Simulation summary

According to r2SCAN, HfRu3B [Pm-3m] has a lowest optical phonon frequency at Γ (imaginary shown as negative) of 130.2 cm^-1.
At the HISS level, moganite (O2Si) shows a calculated minimum vertical band gap of 9.074 eV. Experiment gives O2Si (P42/mnm) an optical gap of 8.75 eV (single crystal, 290 K, optical absorption threshold).
At the r2SCAN level, hexagonal AlLa2O6Sc [P-6m2] shows an average volume per atom of 17.6 Å³ per atom.
According to PBEsol, cubic Ga2La6NO [Fm-3m] has a longitudinal wave velocity of the polycrystalline aggregate of 4.372 km s⁻¹, a transverse sound velocity vt of the polycrystalline aggregate of 2.479 km s⁻¹ and a Debye temperature from elastic constants of 282.5 K.